DFT results

formula, space group, system, theory, remark, volume per atom [Å³/atom], expt.
O3-KCrS₂, -, "biaxial ε∥ = -3.6%, (0001) plane", PBEsol, -, 19, unstrained KCrS2 (R-3m): volume = 19.99 Å³/atom (diffraction)
IrCoSi₂ (iridium cobalt silicide), "P2₁, no. 4", uniaxially strained by -2.4% along [001], PBE, -, 12, -
PtGe₂ (platinum germanide), "Pnnm, no. 58", -, r²SCAN, -, 18, volume = 17.39 Å³/atom (diffraction)
InGa₃As₄ (indium gallium arsenide), "Amm2, no. 38", "biaxial ε∥ = +4.5%, (001) plane", PBEsol, -, 25, -
GeSi₃, "Cm, no. 8", -, SevenNet-l3i5 (machine-learned potential), -, 21, -
BaCu2As2, C2/m, -, PBE, -, 21, -
trigonal Te, "P3₂21, no. 154", -, PET-OMat-S (machine-learned potential), -, 35, volume = 33.99 Å³/atom (diffraction)
LuBa₂Cu₃O₆ (lutetium barium copper oxide), "P4/mmm, no. 123", uniaxially strained by +1.6% along [001], PBE, -, 15, unstrained LuBa2Cu3O6 (P4/mmm): volume = 14.55 Å³/atom (diffraction)
H2TaVS6, R3, -, PBE+D3(BJ), -, 15, -
Ga2Al3P5, I-4m2, -, SCAN, -, 20, -
Ti₆AlSiC₄, "P-6m2, no. 187", "biaxial ε∥ = +1%, (0001) plane", PET-OMAD-S (machine-learned potential), -, 12, -
GeSi₅C₆, "P3m1, no. 156", "biaxial ε∥ = -1.5%, (0001) plane", GFN1-xTB (tight binding), -, 11, -
intermetallic AgZn, "P4/mmm, no. 123", -, PBE, -, 16, AgZn (Pm-3m): volume = 15.72 Å³/atom (diffraction)
SiO2, P6222, -, SCAN, -, 14, volume = 13.23 Å³/atom (diffraction)
PtNiSi₂ (platinum nickel silicide), "P4mm, no. 99", uniaxially strained by +3% along [100], rev-vdW-DF2, -, 13, -
W, "Im-3m, no. 229", -, PBE, -, 16, volume = 15.85 Å³/atom (diffraction)
MnNiB2P2, Pm, -, PET-OMat-S (machine-learned potential), -, 11, -
zinc-blende GaBi, -, at 4 GPa, rSCAN, doubtful: the cell may not be fully relaxed, 30, -
Cd₄SSe₂Te, "P3m1, no. 156", -, PBEsol, -, 29, -
Pb₅Se₂Te₃, "C2/m, no. 12", "biaxial ε∥ = -0.5%, (001) plane", MACE-MPA-0 (machine-learned potential), -, 33, -
Ga₂Al₂As₃Bi, "Pm, no. 6", "biaxial ε∥ = +1.5%, (001) plane", GFN1-xTB (tight binding), -, 27, -
intermetallic Mg₂Pb, "Fm-3m, no. 225", -, r²SCAN, -, 26, volume = 26.62 Å³/atom (diffraction)
MgZnO2, P3m1, P3m1 order with 17% unlike pairs, SevenNet-0 (machine-learned potential), -, 12, -
BaSrTi₂O₆ (barium strontium titanium oxide), "Fm-3m, no. 225", "biaxial ε∥ = +2.4%, (110) plane", PBE+U, -, 13, -